Computed values

Within PBE, L12 TiPd3 is found to have a mean Fermi velocity of 2.541 10⁵ m/s.

Y2O3(010) (space group Pccn, #56) (12.1 Å thin film) was studied in PBEsol, where its calculated smallest direct gap equals 2.456 eV. As measured, bulk Y2O3 (cubic, Ia-3) has a band gap of 5.6 eV.

A neutral Te-on-S antisite (TeS) in TiSTe (space group P3m1, #156) (27-atom cell, chemical potentials of the pure elements) was studied in PBE+D3(BJ), where its formation energy equals 1.4 eV.

AgCuIn4(110) (space group Cmme, #67) (9.4 Å thin film) was studied in PBEsol, where its calculated band gap equals 0.0 eV.

InGa3P4 (space group Cm, #8) was studied in PBE, where its lattice constant a equals 14.74 Å, its lattice constant b equals 3.958 Å, its lattice constant c equals 6.869 Å, its density equals 4.189 g/cm³, its mean distance to the nearest neighbour equals 2.406 Å and its β of the conventional cell equals 117.6 °.

Sr3Ca4 (space group Cm, #8) was studied in PBEsol, where its density of states within about 0.4 eV of the Fermi level equals 1.190 states/eV per atom.

Zn substituting for Co in CoAl2O4 (space group Fd-3m) (1 in 4) was studied in vdW-DF, where its calculated gap between filled and empty levels equals 1.078 eV.

AlB2N3(010) (space group Cc, #9) (4.0 Å thin film) was studied in r²SCAN, where its electron affinity equals 3.0 eV.

Within PBEsol, Hf8B3NO4 (space group R-3m) is found to have a formation energy of -1.8 eV/atom.

Within PBE, Mo(111) (space group Im-3m, #229) (6.4 Å thin film) is found to have a density of states within about 0.2 eV of the Fermi level of 1.087 states/eV per atom.

Within HSE06@PBE, MgHgSe2 (space group R3m, #160) is found to have a calculated widest gap near the Fermi level of 1.189 eV and a calculated gap between filled and empty levels of 1.189 eV.

SrCd2P2(0001) (space group P-3m1, #164) (7.3 Å thin film) was studied in HSE06@PBE, where its calculated band gap equals 1.4 eV. As measured, SrCd2P2 (P-3m1) has a band gap of 1.29 eV (a direct gap, at 298 K, by photoluminescence, on a powder).

The (100) surface of FeCoNi (space group I4mm) (3.7 Å film) was studied in LDA, where its calculated band gap equals 0.0 eV.

LaNiBN(001) (space group P4/nmm, #129) (14.9 Å thin film) was studied in r²SCAN (remark: doubtful: it includes the strain energy of another functional's geometry), where its surface energy equals 1.0 J/m2.

A substitutional Si impurity at the As site (SiAs) in CdAs2 (space group I4_122, #98) (1 out of 16) was studied in r²SCAN, where its calculated widest gap near the Fermi level equals 0.623 eV and its calculated gap between filled and empty levels equals 0.000 eV. As measured, undoped CdAs2 (I4122) has a band gap of 1.0 eV (approximate value, crystalline).

Within PBEsol, Sc2O3 (space group R-3c, #167) is found to have a calculated band gap of 4.2 eV. In experiments on Sc2O3 (bixbyite, Ia-3), the band gap is 6.3 eV.